{"compound": "ZrTa2Ge3", "space_group": "Pbcm", "method": "r²SCAN", "density [g/cm³]": 10.71, "energy above competing phases [meV/atom]": 76, "cohesive energy [eV/atom]": 6.03, "states at Fermi level [per eV per atom]": 0.32}
{"compound": "MoFeCa2O6", "space_group": "#2", "method": "r²SCAN+U", "density [g/cm³]": 4.68, "energy above competing phases [meV/atom]": 25}
{"compound": "CuPt2ScO6", "space_group": "P-1", "method": "r²SCAN", "remark": "the magnetic order is undecided", "largest atomic moment [μB]": 0.65, "magnetisation [T]": 0.00}
{"compound": "Cu5O4F", "space_group": "#2", "method": "r²SCAN", "largest atomic moment [μB]": 0.60, "magnetisation [T]": 0.00, "size of the spin polarisation at Fermi level [%]": 0.00, "lead of parallel spins over the best other order [meV per magnetic atom]": -36}
{"compound": "ordered Mg2Ge0.25Si0.75O4", "space_group": "#8", "method": "G0W0@r²SCAN (with r²SCAN's spin-orbit coupling added)", "computed least direct gap by G0W0 with spin-orbit coupling [eV]": 7.66, "computed excess of the least direct gap over the band gap by G0W0 with spin-orbit coupling [eV]": 0.03}
{"compound": "orthorhombic cesium tin bromide", "space_group": "#62", "method": "r²SCAN", "density [g/cm³]": 4.17, "energy above competing phases [meV/atom]": -7, "cohesive energy [eV/atom]": 2.95}
{"compound": "Fe3Tl2CsO6", "space_group": "#150", "method": "r²SCAN+rVV10, by a search for non-collinear orders", "net moment with spins free to turn [μB per formula unit]": 0.00}
{"compound": "perovskite WNaO3", "system": "(211) surface plane", "method": "r²SCAN", "surface energy [J/m2]": 1.45}
{"compound": "In2Ge2Te5", "space_group": "#6", "method": "r²SCAN+rVV10", "volume [Å³/atom]": 36.3}
{"compound": "GeTcS3", "space_group": "#14", "method": "vdW-DF-cx", "magnetic moment [μB/atom]": 0.00}
{"compound": "NbBiSbSe6", "space_group": "#1", "method": "r²SCAN+rVV10", "formation energy [eV/atom]": -0.48}
{"compound": "AgCu2SbO4", "space_group": "P2/c", "method": "r²SCAN+rVV10", "volume [Å³/atom]": 12.5}
{"compound": "Nb7Fe4Ge2", "space_group": "C2/m", "method": "r²SCAN", "density [g/cm³]": 8.51, "energy above competing phases [meV/atom]": 50, "cohesive energy [eV/atom]": 5.70, "states at Fermi level [per eV per atom]": 0.60}
{"compound": "ordered CdSb0.5As0.5", "space_group": "#29", "method": "HSE06+D3", "formation energy [eV/atom]": -0.07}
{"compound": "ZrGaO4", "space_group": "#2", "method": "r²SCAN", "density [g/cm³]": 5.38, "energy above competing phases [meV/atom]": 96, "cohesive energy [eV/atom]": 5.96}
{"compound": "rhombohedral bismuth ferrite", "method": "r²SCAN", "bulk modulus [GPa]": 109, "observed": "bulk modulus 100 GPa (powder, synchrotron XRD in a diamond anvil cell at room temperature)"}
{"compound": "Cr4Cu8Ge3O16", "space_group": "#10", "method": "r²SCAN+U", "shear modulus [GPa]": 56, "Young's modulus [GPa]": 150}
{"compound": "Y2Co2Se5", "space_group": "C2/c", "method": "r²SCAN+rVV10", "formation energy [eV/atom]": -1.25}
{"compound": "W3Ag10O14", "space_group": "#3", "method": "HSE", "volume [Å³/atom]": 15.8}
{"compound": "V2PtTe3", "space_group": "#11", "method": "r²SCAN+rVV10", "formation energy [eV/atom]": -0.39}
{"compound": "Y2NF3", "space_group": "#13", "method": "r²SCAN", "magnetic moment [μB/atom]": 0.00}
{"compound": "alpha-zinc phosphate", "space_group": "#15", "method": "r²SCAN", "volume [Å³/atom]": 12.8, "observed": "volume 12.80 Å³/atom (diffraction)"}
{"compound": "TaTi5Ni3La3Ca9N18", "space_group": "#42", "system": "double counting: fixed, bands: pbesol, kelvin: 600", "method": "PBEsol+DMFT at 600 K with a fixed double counting, paramagnetic", "paramagnet's gap by DMFT [eV]": 0.0, "mass enhancement by DMFT": 3.23, "electronic heat capacity coefficient γ by DMFT, per formula unit [mJ/(mol K²)]": 163.9, "paramagnet's largest lasting local moment along one axis by DMFT [μB]": 0.64, "largest instantaneous local moment along one axis by DMFT [μB]": 1.12}
{"compound": "In11Sn", "space_group": "P6/mmm", "method": "r²SCAN", "volume [Å³/atom]": 26.6}
{"compound": "Tl5PbSi3", "space_group": "P-3m1", "method": "r²SCAN", "computed band gap [eV]": 0.00}
{"compound": "AlCuYP", "space_group": "#160", "method": "r²SCAN+rVV10", "density [g/cm³]": 4.85, "energy above competing phases [meV/atom]": 270, "cohesive energy [eV/atom]": 4.73, "states at Fermi level [per eV per atom]": 0.21}
{"compound": "V8Fe11O30", "space_group": "#2", "method": "r²SCAN+U", "magnetic moment [μB/atom]": 0.53}
{"compound": "CuSrO2", "space_group": "#63", "method": "r²SCAN+U", "largest atomic moment [μB]": 0.58, "magnetisation [T]": 0.00, "lead of parallel spins over the best other order [meV per magnetic atom]": -158}
{"compound": "ZrRaO3", "space_group": "#221", "method": "r²SCAN", "density [g/cm³]": 7.93, "energy above competing phases [meV/atom]": -53, "cohesive energy [eV/atom]": 6.65}
{"compound": "Zn2HgO3", "space_group": "#4", "method": "r²SCAN+rVV10", "magnetic moment [μB/atom]": 0.00}
{"compound": "WTaAlO7", "space_group": "#9", "method": "r²SCAN+rVV10", "volume [Å³/atom]": 10.9}
{"compound": "Mn3YO5", "space_group": "#160", "method": "r²SCAN", "computed band gap [eV]": 0.56}